Simulation summary

## K<sub>2</sub>Pb<sub>2</sub>Ge<sub>2</sub>O<sub>7</sub> (P-3, no. 147)
HSE06 results
theoretical band gap: 4.22 eV

## intermetallic LaIn<sub>3</sub>Bi<sub>2</sub> (C2/c, no. 15), (001) surface, 13.8 Å thick film
WC results
theoretical band gap: 0.00 eV

## 3R-CaGe2 (R-3m), (11-20) surface, 9.9 Å film
r²SCAN+rVV10 results
theoretical band gap: 0.00 eV

## intermetallic Ta<sub>7</sub>Ni<sub>6</sub> (R-3m, no. 166), (10-11) surface, 12.5 Å thick film
HISS results
theoretical band gap: 0.00 eV

## manganese aluminum telluride MnAlTe<sub>4</sub> (P2/m, no. 10)
rev-vdW-DF2 results
theoretical band gap: 0.00 eV

## titanium antimonide Ti<sub>3</sub>Sb (Pm-3m, no. 221), (111) surface, 7.1 Å thick film
rMS-RPBEl results
theoretical band gap: 0.00 eV
experiment: bulk Ti3Sb (Pm-3n): band gap = 0 eV (a metal, no gap)

## strontium lead sulfide Sr<sub>4</sub>PbS<sub>5</sub> (I4/mmm, no. 139)
HISS results
theoretical band gap: 2.17 eV

## Mg2Y (I41/amd)
r2SCAN results
theoretical band gap: 0.00 eV

## gold tin antimonide AuSn<sub>4</sub>Sb<sub>2</sub> (C2/m, no. 12), (110) surface, 7.9 Å thick film
r2SCAN results
theoretical band gap: 0.00 eV

## intermetallic PtZn<sub>3</sub> (I4/mmm, no. 139), (100) surface, 9.3 Å thick film
HSE06 results
theoretical band gap: 0.00 eV

## Sc2V2AsP3O16 (Cm)
GW (G0W0 from r²SCAN) results
theoretical band gap: 3.12 eV

## hcp Au (P6<sub>3</sub>/mmc, no. 194), (11-20) surface, 8.5 Å thick film
HSE06 results
theoretical band gap: 0.00 eV
experiment: bulk Au (Fm-3m): band gap = 0 eV (a metal, no gap)

## c-Zr<sub>3</sub>N<sub>4</sub> (I-43d, no. 220)
r2SCAN results
theoretical band gap: 1.01 eV
experiment: band gap = 1.6 eV (cubic Th3P4 type, direct; spectroscopy combined with theory, soft X-ray spectroscopy)

## intermetallic Pt<sub>5</sub>Ag (P4/mmm, no. 123), (110) surface, 9.8 Å thick film
PBEsol results
theoretical band gap: 0.00 eV

## δ-Cr, (001) surface, 8.4 Å thick film
HSE06 results
theoretical band gap: 0.00 eV
experiment: bulk Cr (Im-3m): band gap = 0 eV (a metal, no gap)

## YScCu, (110) film, about 12 Å thick (on the ordered crystal's own axes), with Pd for the outermost Cu
HSE06 results
theoretical band gap: 0.00 eV

## InCrO3 (Pnma)
r²SCAN+rVV10 results
remark: not the ground state
theoretical band gap: 1.28 eV

## silver indium telluride AgInTe<sub>2</sub> (P2<sub>1</sub>, no. 4)
HSE06 results
theoretical band gap: 0.69 eV
experiment: AgInTe2 (chalcopyrite, I-42d): band gap = 0.97 eV (300 K)

## Cd<sub>2</sub>ZnHg<sub>3</sub>S<sub>3</sub>Se<sub>3</sub> (Cm, no. 8)
SOGGA11-X results
theoretical band gap: 2.50 eV

## intermetallic CaIn<sub>3</sub>Bi<sub>2</sub> (C2/c, no. 15), (001) surface, 8.9 Å thick film
r2SCAN results
theoretical band gap: 0.00 eV

## intermetallic In<sub>6</sub>Ga<sub>2</sub>Bi (C2/m, no. 12)
HISS results
theoretical band gap: 0.00 eV

## Zr<sub>4</sub>Ir<sub>4</sub>SiGe<sub>3</sub> (Pm, no. 6)
PBEsol results
theoretical band gap: 0.00 eV

## MgCd3ZnTe5 (R3m), (11-20) surface, 9.0 Å film
HSE06 results
theoretical band gap: 2.43 eV

## intermetallic Sr<sub>4</sub>In<sub>2</sub>Ga (R-3m, no. 166), (10-11) surface, 4.8 Å thick film
HSEsol results
theoretical band gap: 0.00 eV

## Al<sub>2</sub>Se<sub>2</sub>S<sub>3</sub> (C2/m, no. 12)
HSE06+D3(BJ) results
theoretical band gap: 1.87 eV

## intermetallic Mg<sub>3</sub>Zn<sub>2</sub>Sn (P4/mmm, no. 123), (110) surface, 4.7 Å thick film
HSE06 results
theoretical band gap: 0.00 eV

## barium tantalum oxide Ba<sub>2</sub>Ta<sub>2</sub>O<sub>7</sub> (C2/m, no. 12), (110) surface, 18.6 Å thick film
revTPSS results
theoretical band gap: 4.30 eV

## intermetallic Ti<sub>3</sub>Co<sub>5</sub>Al<sub>2</sub> (P4/mmm, no. 123), (110) surface, 6.2 Å thick film
r²SCAN+rVV10 results
remark: doubtful
theoretical band gap: 0.00 eV

## intermetallic HfTiAu<sub>8</sub>Zn<sub>6</sub> (Cmmm, no. 65)
PBEsol+DMFT results
theoretical band gap: 0.00 eV

## CrSeI (P21/m), sheet, 2 layers
rVV10 results
theoretical band gap: 0.80 eV

## titanium tantalum niobium germanide TiTa<sub>4</sub>NbGe<sub>3</sub> (R3, no. 146)
r2SCAN results
theoretical band gap: 0.00 eV

## Pb<sub>3</sub>S<sub>2</sub>Br<sub>2</sub>, film, in (001) orientation,, film thickness ~8 Å, plane indexed on the ordered lattice, Cl replacing the outermost Br atoms
WC results
theoretical band gap: 1.73 eV